Compound  Space group  System  experimental value  Method  Volume [Å³/atom]
GeO2  Pna21  -  GeO2 (P42/mnm): volume = 9.23 Å³/atom (diffraction)  AM05  15.5
ordered Cd0.75Hg0.25Se0.25Te0.75  Amm2, #38  -  -  r²SCAN  27.7
Au2In2Sb  P-3m1, #164  -  -  DFT-LDA  22.7
HfZr5C  Cm  -  -  GGA-PBEsol  20.3
rock-salt CsF  Fm-3m  -0.8% uniaxial strain along [001]  unstrained CsF (Fm-3m): volume = 27.11 Å³/atom (diffraction)  r²SCAN  27.1
BaLaZn2Si2  P-3m1, #164  biaxial ε∥ = -2%, (0001) plane  -  r²SCAN  23.9
ordered Mg0.25Cd0.5Hg0.25Se  I-42m, #121  -  -  PET-MAD-S 1.6 (machine-learned potential)  28.4
TiTa5C3  R3, #146  -  -  SG4  13.5
NbTi5C6  P-3m1, #164  -  -  SG4  10.1
CsKTe  P4/nmm, #129  -  -  PET-OMAD-S+D3(BJ) (machine-learned potential)  42.1
ZrAgGa  P63/mmc, #194  -  -  r²SCAN  18.3
ordered Cd0.25Hg0.25Zn0.5S  R3m, #160  -4.5% [11-20] uniaxial strain  -  Stillinger-Weber (force field)  21.9
Ag4Si  I-42m, #121  -  -  r2SCAN+D3(BJ)  17.6
B3 beryllium selenide  -  -  -  r²SCAN  17.2
AgTlSe  Pnma, #62  biaxial ε∥ = -0.8%, (010) plane  unstrained AgTlSe (Pnma): volume = 25.11 Å³/atom (diffraction)  r²SCAN  24.6
CsNaOsO4  I-4, #82  -  -  r2SCAN+D3(BJ)  22.8
ordered Hg0.5Zn0.5Se  P-4m2, #115  at 6 GPa  -  DFT-LDA  22.7
TaW2MoP4  Amm2, #38  -  -  DFT-LDA  14.3
ordered Mg0.75Zn0.25Se0.25Te0.75  Pm, #6  -  -  HSE  30.7
HfNi2B2  I4/mmm  -  -  rMS-RPBEl  10.1
Hf2Zn3Ga  Pmm2, #25  -  -  GGA-PBEsol  16.2
Na2Bi2O2SSe  P4mm, #99  +1.5% [001] uniaxial strain  -  r2SCAN+D4  19.1
ScAgGa  P-6m2  +1.5% uniaxial strain along [1-100]  -  mBEEF  18.9
MgZnSe2  P-4m2  -  -  WC  24.2
CaAl2S4  Cccm  -  -  GGA-PBEsol  21.2
SrGa2H2  P-3m1, #164  -  volume = 15.71 Å³/atom (diffraction)  DFT-LDA  14.4
Zr4Si2CN  P-3m1, #164  biaxial ε∥ = -2.25%, (0001) plane  -  MS0  15.4
Ta2NbW3C3  P3m1  -  -  DFT-LDA  12.7
TiNbZn2  P4/mmm, #123  -2% [100] uniaxial strain  -  HSE12  15.5
SrMg2AuGa  I4mm, #107  -  -  DFT-LDA  22.6
ordered Mg0.5Hg0.5S  R-3m, #166  -  -  HSE  24.4
Re3FeB4  Pm, #6  -  -  PET-OMat-S (machine-learned potential)  9.7